DFT results

LuPd2Ag in P4/mmm, on the lattice of ScPd2Ag by HSE06 (remark: without LO-TO splitting) -> maximum zone-center phonon frequency (no LO-TO splitting) 198 1/cm
cubic copper(I) nitride in #221 by r2SCAN (remark: without LO-TO splitting) -> maximum zone-center phonon frequency (no LO-TO splitting) 669 1/cm; vs experimental value: Cu3N (cubic anti-ReO3, Pm-3m): highest zone-centre phonon = 629.1 cm⁻¹ (film, FTIR reflectivity and transmissivity)